Calculated properties

spinel LiTi2O4 (space group Fd-3m) by revPBE => magnetization M 0.0 μB/atom
CrSi (space group P213) by RPBE => magnetization M 0.3 μB/atom
B2 NiAl (space group Pm-3m) by r2SCAN0 => C33 273 GPa, C44 128 GPa, C66 128 GPa [experimental value: C44 116.8 GPa (single crystal)]
AuCu3-type LuPt3 by PBE => cell parameter a 4.087 angstrom [experimental value: a = 4.027 Å (X-ray powder diffraction)]
FeB-type YPt (space group Pnma) by SCAN => formation energy from the elements -1.5 eV atom⁻¹ [experimental value: formation enthalpy -208 kJ/mol, or -1.078 eV/atom (powder, direct synthesis calorimetry at 1473 K)]
rutile MnF2 (space group P42/mnm) by rev-vdW-DF2 => C33 155 GPa, C44 25.8 GPa, C66 65.7 GPa [experimental value: C33 167.6 GPa (rutile, single crystal, resonance frequency), C44 31.85 GPa (rutile, single crystal, 300 K, ultrasonic velocity), C66 74.42 GPa (single crystal, 200 K, ultrasonic velocity)]
rutile FeF2 (space group P42/mnm) by RPBE => cell parameter a 4.816 angstrom, length of lattice vector c 3.405 angstrom [experimental value: a = 4.7, c = 3.31 Å (rutile)]
AlCTa2 MAX phase (space group P6_3/mmc) by HSE06 => bulk elastic modulus 206 GPa [experimental value: bulk modulus 251 GPa (MAX phase)]
ZrS3 (zirconium trisulfide) (space group P2_1/m) by r2SCAN0 => cell parameter a 5.173 angstrom, unit-cell edge length b 3.637 angstrom, length of lattice vector c 9.237 angstrom, beta 97.57 ° [experimental value: a = 5.124, b = 3.624, c = 8.98 Å (diffraction, on the paper's own axes)]
BaZnOS (space group Cmcm) by HSE06 => theoretical direct band gap 3.65 eV
tetragonal CsAuI3 perovskite (space group I4/mmm) by PBE => atomic volume 45 Å³ per atom [experimental value: volume 41.49 Å³/atom (297 K, diffraction)]
S4Tm2Zn (space group Pnma), on the r2SCAN structure by DD-r2SCANH (remark: 4f levels left out) => theoretical band gap 3.9 eV [experimental value: band gap 3.6 eV (olivine type)]
bertrandite (Be4H2O9Si2) by B3LYP => formation energy from the elements -2.7 eV atom⁻¹
Br5RbSn2 (space group I4/mcm) by PBEsol => atomic volume 31 Å³ per atom
MoI2 (molybdenum diiodide) (space group Cmce) by rev-vdW-DF2 => magnetization M 0.0 μB/atom
AuGeY (space group P6_3mc) by BEEF-vdW => longitudinal wave velocity v_l 3.94 km s⁻¹, shear sound velocity 2.15 km s⁻¹, Debye temperature θ_D 256 K [experimental value: Debye temperature 289 K (calorimetric, T^3 term of the low-temperature specific heat)]
AlSb (space group F-43m) by PBEsol, Reuss's bound at 300 K, on the crystal relaxed again in that => bulk elastic modulus 53 GPa [experimental value: bulk modulus 58.2 GPa (zincblende)]
ErFeO3 (erbium orthoferrite) (space group Pnma) by r2SCAN+D4, with HSE06's ε∞ => ε_s 28
D0a NbNi3 by PBE => atomic volume 12 Å³ per atom [experimental value: volume 12.32 Å³/atom (diffraction)]
hexagonal tantalum disilicide by HSE06 => cell parameter a 4.775 angstrom, length of lattice vector c 6.554 angstrom [experimental value: a = 4.778, c = 6.558 Å (CrSi2 type)]
scheelite-type barium molybdate (space group I4_1/a) by RPBE => C33 63.6 GPa, C44 19.9 GPa, C66 20.1 GPa
olivine-type cadmium orthogermanate (space group Pnma) by PBE0 => atomic volume 14 Å³ per atom [experimental value: volume 13.54 Å³/atom (diffraction)]
CsLiSO4 (lithium cesium sulfate) (space group Pnma) by PBE+D3 => theoretical direct band gap 5.39 eV
Ba2GdInSe5 (space group Cmc2_1), on the r2SCAN+rVV10 structure by HISS => theoretical band gap 2.4 eV [experimental value: band gap 2.24 eV (diffuse reflectance)]